Simulation summary

At the DFT (PBE) level, monoclinic TaNbSe3 (No. 11) shows a heat of formation of -0.8 eV atom⁻¹.

According to WC, triclinic V2MoWO8 (No. 1) (remark: doubtful: it includes the strain energy of another functional's geometry) has a heat of formation of -2.1 eV atom⁻¹.

At the DFT (PBE) level, cubic ordered Na0.75Li0.25H (No. 221) shows a heat of formation of -0.2 eV atom⁻¹.

At the DFT (PBEsol) level, monoclinic Be2Zn6S6TeSe (No. 6) shows a heat of formation of -0.7 eV atom⁻¹.

At the DFT-LDA level, cubic YSn3 (No. 221) shows a heat of formation of -0.5 eV atom⁻¹. In experiments on it, the formation enthalpy is -209.2 kJ/mol (calorimetry).

According to DFT (PBE), tetragonal Ni4AgZn5 (No. 123) has a heat of formation of -0.2 eV atom⁻¹.

According to MACE-MPA-0+D3(BJ) (machine-learned potential), trigonal Ba3ZrTi2O9 (No. 164) has a heat of formation of -3.4 eV atom⁻¹.

At the PET-MAD-S 1.6 (machine-learned potential) level, GaAl5Sb6 (Pmm2) shows a heat of formation of -0.3 eV atom⁻¹.

According to PET-OMat-S (machine-learned potential), monoclinic ScNbS2Se2 (No. 12) (remark: doubtful: it includes the strain energy of another functional's geometry) has a heat of formation of -1.1 eV atom⁻¹.

According to DFT (PBE), a sheet of GeBi2Te4 (R-3m) (1 layer) (remark: doubtful: it includes the strain energy of another functional's geometry) has a heat of formation of -0.2 eV atom⁻¹.

At the MS2 level, a freestanding sheet of 1T-SnSe2 (1 monolayer) (remark: doubtful: it includes the strain energy of another functional's geometry) shows a heat of formation of -0.4 eV atom⁻¹.

According to DFT-LDA, cubic CrFeCoZn (No. 216) (remark: doubtful: it includes the strain energy of another functional's geometry) has a heat of formation of 0.3 eV atom⁻¹.

According to r2SCAN meta-GGA, YSc2Al2GaN6 (C2) has a heat of formation of -1.4 eV atom⁻¹.

At the PET-OMat-S+D3(BJ) (machine-learned potential) level, a freestanding sheet of monoclinic In3GaTe2Se2 (No. 8) (1 monolayer) shows a heat of formation of -0.3 eV atom⁻¹.

At the DFT (PBEsol) level, rhombohedral Mg6TeSeO12 (No. 148) shows a heat of formation of -2.1 eV atom⁻¹.

According to DFT (PBEsol), orthorhombic CoNiB2 (No. 31) has a heat of formation of -0.4 eV atom⁻¹.

At the r2SCAN meta-GGA level, Li2Sb2Se3S (Pm) shows a heat of formation of -0.7 eV atom⁻¹.

According to MACE-MPA-0 (machine-learned potential), monoclinic Ag3Cu3Sn2 (No. 6) has a heat of formation of 0.0 eV atom⁻¹.

At the rVV10 level, trigonal Ge3BrI5 (No. 156) shows a heat of formation of -0.7 eV atom⁻¹.

At the DFT (PBEsol) level, trigonal CaAgGaSb2 (No. 156) shows a heat of formation of -0.3 eV atom⁻¹.

At the revPBE level, rhombohedral PdAu (No. 166) (remark: doubtful: it includes the strain energy of another functional's geometry) shows a heat of formation of 0.0 eV atom⁻¹.

According to r2SCAN meta-GGA, cubic Cs2MgZnF6 (No. 225) (remark: doubtful: it includes the strain energy of another functional's geometry) has a heat of formation of -3.1 eV atom⁻¹.

At the DFT (PBE) level, LaYO3 (P-3m1) (remark: doubtful: it includes the strain energy of another functional's geometry) shows a heat of formation of -3.4 eV atom⁻¹.

At the RPBE level, tetragonal LaNiSi (No. 109) (remark: doubtful: it includes the strain energy of another functional's geometry) shows a heat of formation of -0.7 eV atom⁻¹.

According to DFT (PBEsol), tetragonal Mo6MnFeAl4 (No. 107) has a heat of formation of -0.1 eV atom⁻¹.

According to DFT-LDA, a freestanding sheet of monoclinic TiSnSe4 (No. 12) (1 monolayer) (remark: doubtful: it includes the strain energy of another functional's geometry) has a heat of formation of -0.6 eV atom⁻¹.

According to DFT-LDA, Th4As3PTe4 (I-42m) (remark: doubtful: it includes the strain energy of another functional's geometry) has a heat of formation of -1.2 eV atom⁻¹.

At the PBE+D3(BJ) level, monoclinic SnGeSe2S2 (No. 10) shows a heat of formation of -0.3 eV atom⁻¹.

According to DFT (PBEsol), LaScO3 (P21/m) has a heat of formation of -3.6 eV atom⁻¹.

At the DFT (PBE) level, a freestanding sheet of SnGeTe3Se shows a heat of formation of 0.0 eV atom⁻¹.

At the DFT (PBE) level, orthorhombic MgCdZn4S4Se2 (No. 21) shows a heat of formation of -0.8 eV atom⁻¹.

At the r2SCAN meta-GGA level, orthorhombic ordered Zr0.5Ti0.5Ge (No. 38) (remark: doubtful: it includes the strain energy of another functional's geometry) shows a heat of formation of -0.6 eV atom⁻¹.